DFT results

[LDA] B8CoFe6Ni [#5]: net magnetization = 0.5 μ_B/atom
[MS2] Co2Fe4NiPd [#51]: net magnetization = 1.9 μ_B/atom
[GGA-PBEsol] LiVF4 [I41/a], (110) surface, 6.9 Å film: net magnetization = 0.3 μ_B/atom
[HSE] nickel orthogermanate [#227] (remark: doubtful): net magnetization = 0.6 μ_B/atom
[RPBE] CoFe [Cmmm], (010) surface, 4.0 Å film: net magnetization = 2.4 μ_B/atom
[revPBE] (110) CoFeO2 surface [#123], 6.3 Å film (remark: not the ground state): net magnetization = 1.7 μ_B/atom
[LDA] B20 MnSi [P213], (001) surface, 4.5 Å film: net magnetization = 1.0 μ_B/atom
[GGA-PBE] (101) LaMn2Si2 surface [#139], 11.3 Å film: net magnetization = 0.9 μ_B/atom
[LDA] Se4SnV [#10], free-standing 2D crystal, 2 layers: net magnetization = 0.1 μ_B/atom
[r²SCAN+rVV10] CoRhAl2 [P4/mmm], (110) surface, 4.2 Å film (remark: doubtful): net magnetization = 0.4 μ_B/atom
[GGA-PBE] (100) MnPV surface [#129], 3.5 Å film: net magnetization = 1.0 μ_B/atom
[GGA-PBEsol] (001) monoclinic Cr3Se4 surface [#12], 17.2 Å film: net magnetization = 1.4 μ_B/atom
[GGA-PBE] (11-20) CoCuNi surface [#156], 6.2 Å film: net magnetization = 0.8 μ_B/atom
[LAK] L12 CuNi3: net magnetization = 0.5 μ_B/atom
[GGA-PBE] Fe2CoNiB2 [Fmm2], (110) surface, 5.3 Å film: net magnetization = 1.0 μ_B/atom
[LDA] orthorhombic MnP [Pnma], (001) surface, 8.8 Å film: net magnetization = 0.9 μ_B/atom
[GGA-PBE] rutile vanadium(IV) oxide: net magnetization = 0.3 μ_B/atom
[GGA-PBE] (101) manganese distannide surface [#140], 10.3 Å film: net magnetization = 0.8 μ_B/atom
[GGA-PBEsol] L10 NiPd: net magnetization = 0.5 μ_B/atom
[r²SCAN] ordered Ni2Si0.5Ge0.5O4 [#216] (remark: doubtful): net magnetization = 0.6 μ_B/atom
[revPBE] MnTe2Zr6 [#189]: net magnetization = 0.2 μ_B/atom
[GGA-PBE] Ni [Fm-3m], (111) surface, 6.0 Å film: net magnetization = 0.7 μ_B/atom
[GGA-PBEsol] (10-11) Fe3Ni2 surface [#166], 9.9 Å film: net magnetization = 1.9 μ_B/atom
[GGA-PBE] cubic perovskite barium ruthenium trioxide (remark: doubtful): net magnetization = 0.4 μ_B/atom; vs measured: saturation moment per atom 0.16 μB (3C cubic perovskite)